First-principles data

r2SCAN+rVV10 predicts that CuBe3S4 (space group R3m) has a ΔE_f of -0.97 eV atom⁻¹.

r2SCAN+U gives Be3 Mn3 O12 S2 (space group Ia-3d) a bulk elastic modulus of 189 GPa.

DFT-r2SCAN gives KCu3RuSe4 (space group P2) a net magnetization of 0.00 μB per atom.

r2SCAN+rVV10 gives Be4 C3 Hf1 (space group P-3m1) a net magnetization of 0.00 μB per atom.

DFT-PBE gives Fe1 La1 O4 (space group I4_1/amd) a largest local moment of 1.89 μB, a magnetization of 0.00 T and an energy by which FM order is favored over the best competing order of -23 meV per magnetic atom.

DFT-r2SCAN gives YMnRu (space group Imma) a volume of 18.1 Å³ per atom.

DFT-r2SCAN gives In2 Ni1 Yb1 (space group Cmcm) a theoretical density of 9.24 g/cm³, an energy above the convex hull of competing phases of -14 meV atom⁻¹, a cohesive energy E_c of 3.34 eV atom⁻¹ and a density of states at the Fermi level of 0.86 per eV per atom.

r2SCAN+U predicts that Ni2 O6 Te1 (space group P312) (remark: the magnetic order is undecided) has a net magnetization of 0.22 μB per atom.

DFT-r2SCAN gives Au1 Ge1 Sc1 (space group P6_3mc) a volume of 18.6 Å³ per atom. Measurements on it find a volume of 18.34 Å³/atom (diffraction).

DFT-r2SCAN predicts that Ca1 K2 O12 P4 (space group I-4) has a theoretical density of 2.70 g/cm³, an energy above the convex hull of competing phases of -7 meV atom⁻¹ and a cohesive energy E_c of 5.28 eV atom⁻¹.

DFT-r2SCAN predicts that SrCuAl2 (space group Cmcm) has a volume of 21.7 Å³ per atom.

PBE0 predicts that cubic K2GeF6 has a net magnetization of 0.00 μB per atom.

DFT-r2SCAN gives La2HgF8 (space group Immm) a net magnetization of 0.00 μB per atom.

DFT-r2SCAN gives C2 Co1 O1 Y4 (space group P6_3/mmc) (no spin) a theoretical density of 5.58 g/cm³, a cohesive energy E_c of 5.82 eV atom⁻¹ and a density of states at the Fermi level of 0.365 per eV per atom.

r2SCAN+U gives VOClF (space group Cc) a bulk elastic modulus of 38 GPa.

DFT-PBE gives La2 O1 S1 (space group R-3m) a bulk elastic modulus of 96 GPa.